Computed values

* Li₄PbGeO₆ (C2, monoclinic): HSE calculated E_g^dir 4.03 eV, calculated band gap in the presence of spin-orbit coupling 3.83 eV, calculated minimum direct band gap with spin-orbit coupling 4.03 eV
* LiZnI₃ (P-1, triclinic): HSE calculated E_g^dir 4.33 eV, calculated band gap in the presence of spin-orbit coupling 3.85 eV, calculated minimum direct band gap with spin-orbit coupling 4.05 eV
* Mg₄FeO₅ (P-1, triclinic): HSE calculated E_g^dir 2.86 eV
* Ca₂AgScSe₄ (P2/m, monoclinic): r²SCAN calculated E_g^dir 1.13 eV
* NpF3 (P63/mmc): r2SCAN+U calculated E_g^dir 2.92 eV, calculated band gap in the presence of spin-orbit coupling 2.76 eV
* ZnTiWO6 (P-31c): HSE calculated E_g^dir 4.30 eV, calculated band gap in the presence of spin-orbit coupling 4.08 eV, calculated minimum direct band gap with spin-orbit coupling 4.28 eV
* Na₃Sr₃SbP₂ (P-62m, hexagonal): HSE calculated E_g^dir 1.56 eV, calculated band gap in the presence of spin-orbit coupling 1.50 eV, calculated minimum direct band gap with spin-orbit coupling 1.50 eV
* C₂₀H₃₆NiS₈ (P-1, triclinic): HSE calculated E_g^dir 0.85 eV, calculated band gap in the presence of spin-orbit coupling 0.70 eV
* Ag₂HfCl₆ (P-31m, trigonal): HSE calculated E_g^dir 4.13 eV, calculated band gap in the presence of spin-orbit coupling 3.99 eV, calculated minimum direct band gap with spin-orbit coupling 4.09 eV
* C13H9N3O6S4 (P-1): HSE calculated E_g^dir 0.89 eV, calculated band gap in the presence of spin-orbit coupling 0.88 eV
* SrHfBr₆ (C2/m, monoclinic): r2SCAN+rVV10 calculated E_g^dir 3.48 eV, calculated band gap in the presence of spin-orbit coupling 3.23 eV
* LiFeP₂O₇ (P2₁, monoclinic): HSE calculated E_g^dir 4.17 eV [expt.: optical gap 2.58 eV (single crystal, absorption edge in optical transmission)]
* RbLiNd2S4 (Cmcm): HSE (remark: 4f levels left out) calculated E_g^dir 2.67 eV
* RbYbS₂ (R-3m, rhombohedral): HSE calculated E_g^dir 2.27 eV
* AgMgIrF6 (P-31c): HSE calculated E_g^dir 4.05 eV, calculated band gap in the presence of spin-orbit coupling 3.70 eV, calculated minimum direct band gap with spin-orbit coupling 3.70 eV
* Sr2AcNpN4 (P2/m): HSE calculated E_g^dir 1.17 eV
* Tl2Sr(SeO4)2 (R-3m): GW (G0W0 from r2SCAN) calculated E_g^dir 6.74 eV, quasiparticle weight at the valence band maximum 0.80, quasi-particle pole strength at the conduction band bottom 0.83, calculated band gap in the presence of spin-orbit coupling 6.37 eV, calculated minimum direct band gap with spin-orbit coupling 6.67 eV
* KCd(OCN)₃ (Pnma, orthorhombic): HSE calculated E_g^dir 5.78 eV, calculated band gap in the presence of spin-orbit coupling 5.73 eV
* Ca₃BiP (Pm-3m, cubic): HSE calculated E_g^dir 0.62 eV, calculated band gap in the presence of spin-orbit coupling 0.16 eV, calculated minimum direct band gap with spin-orbit coupling 0.16 eV
* PaOBr3 (C2/m): HSE calculated E_g^dir 3.13 eV, calculated band gap in the presence of spin-orbit coupling 2.93 eV, calculated minimum direct band gap with spin-orbit coupling 2.94 eV
* Pd2Se3 (Cmcm): r2SCAN+rVV10 calculated E_g^dir 0.41 eV
* CsMnSbS3 (Cmcm): r2SCAN+rVV10 calculated E_g^dir 0.59 eV, calculated band gap in the presence of spin-orbit coupling 0.51 eV
* CsTlPbF₆ (P312, trigonal): HSE calculated E_g^dir 4.68 eV, calculated band gap in the presence of spin-orbit coupling 4.57 eV, calculated minimum direct band gap with spin-orbit coupling 4.58 eV
* Mg₂ScWO₆ (P1, triclinic): HSE calculated E_g^dir 1.77 eV